Calculated properties

Calculations on F<sub>3</sub>FeHORb (Pnma) with DFT (r2SCAN) yield a lead of parallel spins over the best other order of -150 meV per magnetic atom.
With DFT-PBE, we obtain for PtSr<sub>2</sub> (Pca2<sub>1</sub>) a density of 5.91 g/cm³, a cohesive energy of 3.59 eV/atom and a states at Fermi level of 0.32 per eV per atom.
With DFT (r2SCAN), we obtain for simmonsite (AlF<sub>6</sub>LiNa<sub>2</sub>) a shear modulus of 36.7 GPa and a Young's modulus of 93 GPa.
With PBE force theorem, we obtain for Cl<sub>5</sub>KPdTl<sub>2</sub> (P4/mmm) (transition: Néel) a Curie-Weiss temperature by the force theorem of -95 K, a magnon bandwidth by the force theorem of 203 meV and a magnon speed by the force theorem of 101.7 km/s.
Calculations on AuCsKSn (I-42m) with hybrid DFT (HSE06) yield a calculated band gap of 0.96 eV.
In the lab, Na2BeCl4 (phase not stated) shows a formation enthalpy of -1324.2 kJ/mol, or -1.9606 eV/atom (298 K). With DFT-PBE, we obtain for Na<sub>2</sub>BeCl<sub>4</sub> (sodium tetrachloroberyllate) (Fd-3m) a formation energy of -1.64 eV/atom.
In the lab, FeO (Fm-3m) shows a formation enthalpy of -272 kJ/mol (powder, tabulated thermochemical value). Calculations on FeO (iron(II) oxide) (P-1) with r²SCAN+U yield a formation energy of -1.42 eV/atom.
With DFT (r2SCAN), we obtain for CCa<sub>2</sub>N (C2/m) a formation energy of -0.68 eV/atom.
With hybrid DFT (HSE06), we obtain for B<sub>2</sub>F<sub>2</sub>LiNaO<sub>3</sub> (R32) a calculated least direct gap of 8.26 eV.
Calculations on Ge<sub>6</sub>Rh<sub>7</sub>Sc<sub>4</sub> (Im-3m) (compare: mixture) with RPBE yield a volume in RPBE of 16.43 Å³ per atom and a formation energy in RPBE of -0.893 eV per atom.
Calculations on Mg2MoO4Br2 (P42/mmc) with DFT-PBE yield a volume of 42.3 Å³/atom.
With DFT (r2SCAN), we obtain for CsMgSb (P63/mmc) a shear modulus of 14 GPa and a Young's modulus of 35 GPa.